First-principles data

AgCuF6 (R-3) (+1.2% biaxial strain in the (11-20) plane) was studied in HSE06 (remark: without LO-TO splitting), where its highest-frequency Γ mode without LO–TO splitting equals 553 cm-1.
Within LDA, hafnium tin selenide (Hf2SnSe6) (R-3) is found to have an average volume per atom of 24.0 Å³/atom.
K3ZnF6 (P-1) (-3% biaxial strain in the (001) plane) was studied in HSE03 (remark: doubtful: a missing or small moment may come from starting with too little spin, or none), where its density of states N(E) averaged over approximately EF ± 0.2 eV equals 0.589 states/eV per atom.
Within r2SCAN, rubidium sodium telluride (RbNa3Te2) (P-3m1) (on the lattice of RbAg3Te2) is found to have a calculated direct band gap of 1.472 eV.
Rb2HfCl2I4 (C2/m) (+1% uniaxial strain along [100]) was studied in mBEEF, where its calculated E_gap equals 2.78 eV.
ZrAuAl (P63/mmc) (+3% uniaxial strain along [11-20], other dimensions held) was studied in HSE06, where its softest optical mode frequency at q = 0 (negative if unstable) equals -117.6 cm-1.
Within PET-OMat-S (machine-learned potential), the Ta-Nb-W-Zn compound TaNbWZn (I4/mmm) is found to have an E_f of -0.01 eV/atom.
Within PBEsol+SOC, the Ta-V-Mo-Cu compound TaVMoCu (F-43m) is found to have a magnetization M of 0.10 μB/atom.
InGa3P2As2 (P3m1) was studied in r2SCAN, where its softest optical mode frequency at q = 0 (negative if unstable) equals 43.24 cm-1, its direction-averaged lattice contribution to the thermal conductivity at 300 K equals 18.60 W/(m K), its basal-plane (⊥ c) lattice thermal conductivity at T = 300 K equals 21.30 W/(m K) and its mean κ_lat of the monoisotopic crystal at T = 300 K equals 18.89 W/(m K).
the Sc-Cu compound ScCu5 (P6/mmm) was studied in mBEEF, where its average volume per atom equals 13.6 Å³/atom.
Within PET-MAD-S 1.6 (machine-learned potential), Cs2CaICl3 (Immm) is found to have an average volume per atom of 41.1 Å³/atom.
Within r2SCAN, the Ti-Au-Ga compound TiAuGa2 (P4/mmm) (on the lattice of TiAuAl2) (remark: without LO-TO splitting) is found to have a highest-frequency Γ mode without LO–TO splitting of 255 cm-1.
Within r2SCAN, manganese indium gallium telluride (MnInGaTe4) (I-4) (remark: not the ground state) is found to have a Debye temperature derived from elastic moduli of 177.4 K.
the La-Pd-Ga compound LaPdGa5 (P4/mmm) was studied in PBEsol, where its E_f equals -0.54 eV/atom.
W3MoS4Te4 (P3m1) (-3% biaxial strain in the (0001) plane) was studied in HISS, where its calculated E_gap equals 0.00 eV.
Within r2SCAN, Si2CN4 (Aea2) (-1% biaxial strain in the (001) plane) is found to have a length of lattice vector a of 5.413 Å, a unit cell dimension b of 13.79 Å, a length of lattice vector c of 4.863 Å, a density of 2.273 g/cc, a mean nearest-neighbour distance of 1.485 Å and a shortest Si nearest-neighbour distance of 1.680 Å. In the lab, Si2CN4 (Aea2) shows a = 5.44, b = 13.58, c = 4.81 Å (powder, diffraction, on the paper's own axes).